r²SCAN predicts that platinum zinc silicide (PtZnSi) in F-43m has a density of 9.80 g/cm³, an energy above competing phases of 59 meV/atom, a cohesive energy of 4.40 eV/atom and a states at Fermi level of 0.37 per eV per atom.
r2SCAN+rVV10 predicts that Na2TeI6 in P-31m has a volume of 38.5 Å³/atom.
r²SCAN predicts that niobium copper boride (Nb₂CuB₂) in P4/mbm (spin polarisation off) has a volume of 11.4 Å³/atom.
r²SCAN predicts that Mn3FeGe3 in Pmma has a formation energy of -0.08 eV/atom.
r²SCAN gives Si₂BAs in P-4 a formation energy of -0.09 eV/atom.
r²SCAN gives the (121) face of zirconium iron silicide (ZrFe₄Si₂) in Pnnm a work function of 4.28 eV.
r²SCAN gives zircon-type YAsO4 in I41/amd a net magnetic moment of 0.00 μB/atom.
r²SCAN gives SnInPrSrO₆ in Pc a formation energy of -2.62 eV/atom.
HSE06 predicts that Be4Ni3Al5O16 in P1 has a Young's modulus in HSE06 of 339 GPa, a shear modulus of 135.2 GPa and a bulk modulus in HSE06 of 229 GPa.
r²SCAN predicts that intermetallic LuScVFe₃ in P6₃mc has a largest atomic moment of 2.49 μB, a magnetisation of 0.33 T and a size of the spin polarisation at Fermi level of 17 %.
r²SCAN predicts that V2CrB6 in P6/mmm has a formation energy of -0.64 eV/atom.
r2SCAN+rVV10 gives magnesium ruthenium telluride (MgRu₂Te₅) in P2₁ a formation energy of -0.51 eV/atom.
r²SCAN gives intermetallic MgV in Pmmn (spin polarisation off) a volume of 19.2 Å³/atom.
r2SCAN+U predicts that nickel iridium oxide (Ni₂IrO₄) in Immm has a lead of the best altermagnetic order over the best other of -1.1 meV per magnetic atom.
r2SCAN+rVV10 predicts that Ga2MoSe6 in P1 has a volume of 24.7 Å³/atom.
r2SCAN+U gives Mo₆In₅Fe₄NaO₃₂ in P1 a volume of 13.3 Å³/atom.
r2SCAN+rVV10 gives In2CrTe6 in P2/m a formation energy of -0.24 eV/atom.
r²SCAN predicts that ZrGaScZnN₄ in Pc has a bulk modulus of 154 GPa.
HSE06 gives cadmium beryllium telluride (Cd₃BeTe₄) in Pmn2₁ a volume of 31.5 Å³/atom.
r2SCAN+U gives FrFe2Cl7 in P-1 a volume of 29.8 Å³/atom.
r2SCAN+U predicts that nickel molybdenum oxide (NiMoO₃) in R3c has a largest atomic moment of 1.64 μB, a magnetisation of 0.00 T and a lead of parallel spins over the best other order of -59 meV per magnetic atom.
r²SCAN predicts that NaAg2Fe5S9 in P21 has a density of 3.65 g/cm³, an energy above competing phases of 35 meV/atom and a cohesive energy of 3.89 eV/atom.
r2SCAN+U predicts that nickel iron fluoride (Ni₂FeF₇) in P-1 has a formation energy of -2.43 eV/atom.
In experiments on Sr2IrO4 (I41/acd), the volume is 13.89 Å³/atom (diffraction). r²SCAN gives Sr2IrO4 in I41/acd a volume of 13.9 Å³/atom.
r2SCAN+rVV10 gives zinc nickel sulfide (ZnNi₃S₄) in Pmn2₁ a formation energy of -0.59 eV/atom.
r2SCAN+U gives Mn₆SiO₈ in I-4 a shear modulus of 25 GPa and a Young's modulus of 61 GPa.
r2SCAN+rVV10 predicts that niobium sulfide (Nb₃S₄) in Pnnm has a mean voltage with Li down to 0.05 V of 1.12 V, a capacity for Li down to 0.05 V of 527 mAh/g and a change of volume with Li down to 0.05 V of 92 %.
PBEsol+DMFT at 600 K with a fixed double counting predicts that NaV3S6 in P-1 (double counting: fixed, bands: pbesol, kelvin: 600) has a magnetic ions' share of the states at the poorer edge of the gap by DMFT, taken as 0 if there is no gap or a wide band sets it of 0.00 %.
r²SCAN gives the (10-10) surface of Co3Si in P63/mmc a surface energy of 1.77 J/m2.
r2SCAN+rVV10 predicts that Ti₃CrSe₆S₂ in C2/m has a volume of 20.9 Å³/atom.
r²SCAN predicts that cesium lithium magnesium hydride (CsLiMgH₄) in Pm has a density of 2.62 g/cm³, an energy above competing phases of 25 meV/atom and a cohesive energy of 2.25 eV/atom.
r²SCAN predicts that holmium iron boride (Ho₃Fe₁₁B₄) in P6/mmm has a volume of 12.6 Å³/atom.